Simulation summary

* Zn3InAlO6 (R3m): HSE03 computed smallest direct gap 2.877 eV
* TiSiC2 (P3m1): LDA mean electron effective mass 0.88 m_e
* Cu (Fm3̄m, #225): r2SCAN+rVV10 elastic constant C44 97.27 GPa, Poisson's ratio (Hill average) 0.344, longitudinal speed of sound in a polycrystal 5.218 km/s, transverse speed of sound in a polycrystal 2.541 km/s, elastic Debye temperature 378.3 K; vs expt.: C44 75.3 GPa (fcc, single crystal, 298 K), Poisson's ratio 0.343 (rolled), longitudinal speed of sound 4760 m/s (298 K, annealed), transverse speed of sound 2325 m/s (293 K), Debye temperature 315 K (3-layer polytype, calorimetric, Debye curve matched to heat capacity at half of 3R)
* InAlAsSb (P3m1, #156), +0.5% axial strain in the [112̄0] direction: PET-OMat-S+D3(BJ) (machine-learned potential) volume 28.6 Å³/atom
* BiSb₃S₂Te₄ (R3m, #160), biaxial ε_∥ = -2.4%, (001) plane: PBE+D3(BJ) strain normal to the (001) plane 2.655 %
* MgZnSi₂O₆ (Cm, #8), biaxial ε_∥ = +1%, (100) plane: PBE computed band gap 3.53 eV
* CuAu-ordered Ga₂SbAs, biaxial ε_∥ = +1.6%, (100) plane: PBEsol lattice constant c 5.996 Å, density 5.298 g/cm³, mean distance to the nearest neighbour 2.546 Å, shortest distance from As to its first shell of neighbours 2.511 Å, longest distance from As to its first shell of neighbours 2.532 Å, strain normal to the (100) plane -0.913 %
* Ca₂Sc₂CAs₂ (P6̄m2, #187): PET-MAD-S 1.6 (machine-learned potential) lowest optical phonon at the zone centre (negative if imaginary) 71.44 cm⁻¹
* Au₇Cu₃ (C2, #5), biaxial ε_∥ = +1.5%, (100) plane: PBE (remark: doubtful) energy relative to the unstrained cell 1.938 meV/atom
* GeWO₅ (I4mm, #107): PBE formation energy -1.73 eV/atom
* Mn4Co11Si5 (R-3m): PBE lattice constant a 3.970 Å, lattice constant c 48.65 Å
* Ta2WMo2C5 (P3m1): PBEsol formation energy -0.23 eV/atom
* GdNi9Ge2 (I41/amd): PBE+U lattice constant a 9.897 Å, lattice constant c 6.270 Å
* BCT-ZnO, -1.5% axial strain in the [100] direction: HSE06@PBE computed smallest direct gap 2.606 eV; vs expt.: unstrained ZnO (P63mc): band gap 3.4 eV (0 K)
* GaNbCGe (R3m): PBE density of states within about 0.2 eV of the Fermi level 0.434 states/eV per atom, mean Fermi velocity 6.052 10⁵ m/s
* HfSi (Cmmm, #65): PET-OMat-S (machine-learned potential) volume 17.8 Å³/atom; vs expt.: HfSi (Pnma): volume 16.97 Å³/atom (diffraction)
* NaBrF (I4/mmm), at 1.5 GPa: rSCAN computed smallest direct gap 1.303 eV
* CdB₂HfO₆ (R3̄, #148), biaxial ε_∥ = +2.4%, (0001) plane: MACE-MPA-0 (machine-learned potential) energy relative to the unstrained cell 10.93 meV/atom, mean in-plane stress, positive in tension 6.445 GPa
* Al2AsSb (P3m1): r2SCAN+D3(BJ)-ATM lowest optical phonon at the zone centre (negative if imaginary) 38.56 cm⁻¹
* Rb₂Na₃FeO₄ (Ibam, #72): PBE+U volume 18.8 Å³/atom
* WVMo₂Te₈ (P3m1, #156): LDA (remark: doubtful: it includes the strain energy of another functional's geometry) formation energy -0.24 eV/atom
* TaSnS₃Se (P3m1, #156): r2SCAN density of states within about 0.2 eV of the Fermi level 0.398 states/eV per atom
* RbPbI₂Br (P4/mmm, #123), under 1 GPa pressure: PBEsol lowest optical phonon at the zone centre (negative if imaginary) -30.87 cm⁻¹
* cubic InP (F4̄3m, #216), biaxial ε_∥ = +1%, (001) plane: SCAN energy relative to the unstrained cell 1.290 meV/atom, mean in-plane stress, positive in tension 0.955 GPa
* CoNiGeSi (P4mm), +3% biaxial strain in the (100) plane, other dimensions held: PBEsol density of states within about 0.2 eV of the Fermi level 0.544 states/eV per atom, mean Fermi velocity 3.154 10⁵ m/s, energy relative to the unstrained cell 25.13 meV/atom, mean in-plane stress, positive in tension 10.65 GPa
* LiBiBr₄, freestanding sheet, biaxially strained in plane by -0.5%: HSE06 electron affinity 4.22 eV
* LiNiSn₂ (P3̄m1, #164): LDA (remark: doubtful: it includes the strain energy of another functional's geometry) formation energy -0.26 eV/atom
* MnFePtNi (Pmmm, #47), uniaxial ε_[100] = +3%, ε_⊥ = 0: PBE mean distance to the nearest neighbour 2.668 Å, shortest distance from Fe to its first shell of neighbours 2.668 Å, longest distance from Fe to its first shell of neighbours 2.677 Å
* PtNi₃Al₄ (P4/mmm, #123), biaxial ε_∥ = +2.4%, (001) plane: r2SCAN computed band gap 0.00 eV
* YPbPS (P4/mmm), -4.5% biaxial strain in the (001) plane: PW91 density of states within about 0.2 eV of the Fermi level 0.054 states/eV per atom, energy relative to the unstrained cell 70.67 meV/atom, mean in-plane stress, positive in tension -11.25 GPa
* Cd2ZnSe3 (I-4m2): PBE+D3(BJ) formation energy -0.58 eV/atom
* TaWMo2As4 (P-6m2): SevenNet-l3i5 (machine-learned potential) volume 20.5 Å³/atom